spinel CdAl2O4 (space group Fd-3m), at 4 GPa by PET-MAD-S 1.6+D3(BJ) (machine-learned potential) => volume 10.2 Å³ per atom
RuTeCl (space group P-1), P-1 order with 54% unlike pairs by rev-vdW-DF2 (remark: doubtful: the gap is so narrow that the bands may be crossed or inverted) => calculated bandgap energy 0.14 eV
SbCl₅ (space group P2₁/c), P = 1 GPa by HSE06+D3(BJ) => calculated bandgap energy 2.95 eV
Ba₂BiSb₃Se₈ (space group Cm) by MS-PBEl => electron effective mass m* 0.20 m_0
Ti₂WFe₃ (space group P4/mmm) by GGA-PBEsol => calculated bandgap energy 0.00 eV
In2Zr2Se3S3 (space group Pm), +1% biaxial strain in the (001) plane by r²SCAN => density of states within about 0.2 eV of the Fermi energy 0.546 states/eV per atom, strain energy 1.386 meV atom⁻¹, direction-averaged in-plane stress σip (positive for tension) 0.673 GPa
Au₂GeS₃ (space group Imm2) by GGA-PBEsol => calculated density 7.198 g/cm^3, ⟨dNN⟩ 2.329 Å, cell length a 4.044 Å, cell length b 11.46 Å, unit-cell edge length c 5.603 Å, average Au-site bond length (4 nearest neighbors) 2.470 Å
Mn₃CdO₄ (space group R3̄m) by LDA+U => highest spin moment of any atom 3.986 Bohr magnetons
IrNi₅ (space group P6̄2m), biaxially strained by +1.5% in the (0001) plane by r²SCAN => volume 11.5 Å³ per atom
SrMoS₃ (space group Pm3̄m), P = 1.5 GPa by r²SCAN => cell length a 4.729 Å, calculated density 4.394 g/cm^3, ⟨dNN⟩ 2.560 Å, minimum distance from Mo to its nearest neighbors 2.364 Å, largest Mo–ligand distance in the first coordination shell 2.364 Å, volume strain εV -1.505 %
Bi₂Te₃ (space group P3̄m1) by r2SCAN+D3(BJ) => volume 35.6 Å³ per atom [experimental value: Bi2Te3 (R-3m): volume = 33.87 Å³/atom (diffraction)]
Sc₃AuGa₃Ge₂ (space group P6̄2m) by MACE-MPA-0 (machine-learned potential) => formation energy per atom -0.65 eV per atom
La₃Cu₃Sb₄ (space group I4̄3d), biaxially strained by -0.75% in the (110) plane by r²SCAN => calculated bandgap energy 0.39 eV
ZnCd₃SeTe₃ (space group Amm2) by LAK => calculated Eg^dir 1.295 eV
ZrRuFeGe (space group F4̄3m) by MS2 (remark: doubtful: it includes the strain energy of another functional's geometry) => formation energy per atom -0.54 eV per atom
Kr (space group Im-3m) by HSE06+D3 => electron effective mass m* 0.53 m_0 [experimental value: Kr (solid, Fm-3m): electron mass = 0.5 m_e (from Wannier series of methyl iodide impurity, impurity absorption spectra)]
Ba₂MgN₆C₆O₆ (space group R3̄) by GGA-PBEsol => formation energy per atom -1.33 eV per atom
Cd₂Ge₃O₈ (space group C2/m), +1.2% uniaxial strain parallel to [100] by HSE => calculated bandgap energy 3.51 eV
MgCd₄STe₄ (space group I4̄m2) by GGA-PBEsol => directionally averaged hole effective mass (harmonic mean) 0.213 m_0, modulus of rigidity (Hill average) 13.81 GPa, Young's modulus (Voigt–Reuss–Hill average) 37.47 GPa, elastic stiffness coefficient c11 67.63 GPa, elastic stiffness coefficient c12 26.58 GPa
SiSbTe3 (space group Cm), Cm order with 63% unlike pairs by vdW-DF-cx => density of states within about 0.4 eV of the Fermi energy 0.363 states/eV per atom
MgBe₃Se₄ (space group P4̄3m) by GGA-PBEsol => electron effective mass m* 0.41 m_0
MnFe₅Pt₆ (space group Cmmm) by r²SCAN (remark: not the ground state) => density of states within about 0.4 eV of the Fermi energy 0.602 states/eV per atom, spin polarization near the Fermi level -51.63 %, highest spin moment of any atom 4.035 Bohr magnetons
LaAuSnS₃ (space group Cmcm) by HSE => calculated Eg^dir 1.583 eV
CSe₂ (space group Pbcn), P = 6 GPa by rVV10 => calculated bandgap energy 0.70 eV
AgAl₃In₂Se₈ (space group P4̄) by GW (G0W0 from HSE06) => calculated Eg^dir 2.405 eV, median of the energy distribution of optical transitions 6.838 eV
Ni₂AgPb (space group P4/mmm) by r²SCAN => compression modulus 131 GPa
OsRhPtNi (space group Pmmm), biaxially strained by +3.6% in the (010) plane, cell otherwise fixed by GGA-PBEsol => density of states within about 0.2 eV of the Fermi energy 1.651 states/eV per atom, mean magnitude of the group velocity on the Fermi surface 2.730 10⁵ m/s, strain energy 66.27 meV atom⁻¹, direction-averaged in-plane stress σip (positive for tension) 20.16 GPa
InAsO₄ (space group P2₁/c) by HSE => calculated Eg^dir 2.428 eV
Pb₂CdS₂Se (space group Imm2) by HSE => formation energy per atom -0.58 eV per atom
ScGe2BiTe5 (space group P3m1), -1% biaxial strain in the (0001) plane by HSE => calculated bandgap energy 0.96 eV
NbP2 (space group C2/m), -1% biaxial strain in the (010) plane by HISS => strain energy 5.459 meV atom⁻¹, direction-averaged in-plane stress σip (positive for tension) -5.716 GPa
Be4MgTe5 (space group I-4m2) by WC => calculated bandgap energy 1.82 eV